Computed values

Crystal  Symmetry  System  Theory  Remark  Result  experiment
Zr₂AlTlO₆  Amm2, no. 38  -  SevenNet-0 (machine-learned potential)  -  E_f -2.61 eV/atom  -
Zn₃Mg₅S₈  R3m, no. 160  under 5 GPa pressure  PBE  -  change in cell volume -5.575 %  -
Al₃CuNiRh  Cmcm, no. 63  -  SevenNet-0 (machine-learned potential)  doubtful: it relaxed to a cell whose proportions differ from the given one's by over 8%; without LO-TO splitting  highest phonon wavenumber at q = 0 (without LO–TO splitting) 364 1/cm  -
FeMn₃Si₄  R3, no. 146  -  PBE  -  electronic density of states near the Fermi level (within about 0.2 eV) 0.738 states/eV per atom; spin polarisation in the vicinity of the Fermi level -46.65 %; largest atomic spin magnetic moment 0.948 μ_B  -
Mo₅HfN₆  C2/m, no. 12  -  PET-OMAD-S (machine-learned potential)  without LO-TO splitting  highest phonon wavenumber at q = 0 (without LO–TO splitting) 618 1/cm  -
HfSn3Se8  P1  -  PBEsol  -  calculated electronic band gap 0.00 eV  -
AlGaCu₂O₄  P2/m, no. 10  under 7.5 GPa pressure  PBE  -  cell parameter a 5.028 angstrom; unit-cell parameter b 2.893 angstrom; c-axis lattice parameter 5.941 angstrom; density 5.762 g/cm^3; ⟨dNN⟩ 1.877 angstrom; min. O–1NN distance 1.853 angstrom  -
Al₃Ga₄N₄Sb₃  Cm, no. 8  -  PBEsol  -  density 5.642 g/cm^3; ⟨dNN⟩ 2.098 angstrom; cell parameter a 11.53 angstrom; unit-cell parameter b 3.213 angstrom; c-axis lattice parameter 12.44 angstrom; angle between the a and c axes of the conventional cell 94.08 deg  -
yttrium niobate  Cmmm, no. 65  under 5 GPa pressure  PBEsol  -  electron effective mass 0.81 mₑ  -
WSiC2  Pm  -  r2SCAN  -  average W-site bond length (4 nearest neighbors) 2.062 angstrom  -
TaTiC  Imma, no. 74  (001) biaxial strain, ε = +1.5%  PBEsol  -  mean atomic volume 13.2 A^3/atom  -
BiSb₃Te₆  -  isolated sheet  GLLB-SC  -  electron effective mass 0.11 mₑ  -
InBi  P4/nmm  -  LDA  -  mean atomic volume 28.4 A^3/atom  volume 29.88 Å³/atom (diffraction)
MoWO₆  P2₁/m, no. 11  (001) biaxial strain, ε = -0.5%  SevenNet-0 (machine-learned potential)  -  mean atomic volume 14.4 A^3/atom  -
Al₂Y₂GeSi  C2/m, no. 12  (100) biaxial strain, ε = -1.5%  PBE  -  maximum distance from Si to its first-shell neighbors 3.048 angstrom; ε⊥ (normal to the (100) plane) 0.634 %  -
orthorhombic lanthanum dititanate  Cmc2₁, no. 36  (010) biaxial strain, ε = -1.5%  PBEsol  -  mean atomic volume 12.2 A^3/atom  unstrained La2Ti2O7 (P21): volume 12.65 Å³/atom (diffraction)
barium chloride  Pnma, no. 62  (001) biaxial strain, ε = -3.6%  PBEsol  -  maximum distance from Ba to its first-shell neighbors 3.393 angstrom; ε⊥ (normal to the (001) plane) 3.282 %  -
NiPdIr₂Si₄  Pm, no. 6  +1.5% shear, axes [100] and [010]  PBE  -  ⟨dNN⟩ 2.389 angstrom; min. Si–1NN distance 2.363 angstrom; maximum distance from Si to its first-shell neighbors 2.856 angstrom  -
Sc₂H₃P₃O₉  P6₃/m, no. 176  (0001) biaxial strain, ε = -1.5%  PBE  -  E_strain 0.664 meV atom⁻¹; half-trace of the in-plane stress tensor (compression negative) -0.523 GPa  -
AlIn₃P₄  Cm, no. 8  uniaxially strained by -1.6% along [001]  CHGNet 0.3.0 (machine-learned potential)  -  mean atomic volume 24.4 A^3/atom  -
SbB₇N₈  P6̄m2, no. 187  -  vdW-DF2  doubtful: it includes the strain energy of another functional's geometry  E_f 0.24 eV/atom  -
SnTiPb₂O₆  Pmm2, no. 25  -  r2SCAN+rVV10  -  calculated electronic band gap 2.39 eV  -
Zr₃TiO₈  I4/mmm, no. 139  under 4 GPa pressure  HSE06  -  calculated direct band gap 3.370 eV  -
NbScSi₄  I4/mmm, no. 139  -  PET-OMat-S (machine-learned potential)  -  mean atomic volume 17.7 A^3/atom  -